Simulation summary

Calculations on YTaO4 (space group Pbcn, #60) with PBE yield an atomic volume of 13 Å³/atom. When YTaO4 (P2/c) is measured, the volume is 12.25 Å³/atom (diffraction).
Calculations on Zr2Ga6C (space group Fm-3m, #225) (lattice parameters set to Ti2Ga6C values) with PBEsol yield a mean bond length between the Zr site and its 12 nearest neighbours of 2.877 angstrom.
With PBE+D3(BJ), we obtain for ZrSeTe (space group R3m) an atomic volume of 27 Å³/atom.
With PET-OMat-S (machine-learned potential), we obtain for TaNbSi2C4 (space group P3m1, #156) (ordered P3m1 structure with 30% unlike-atom pairs) an E − E(P3m1 order, 40% unlike pairs) of -43.51 meV per atom.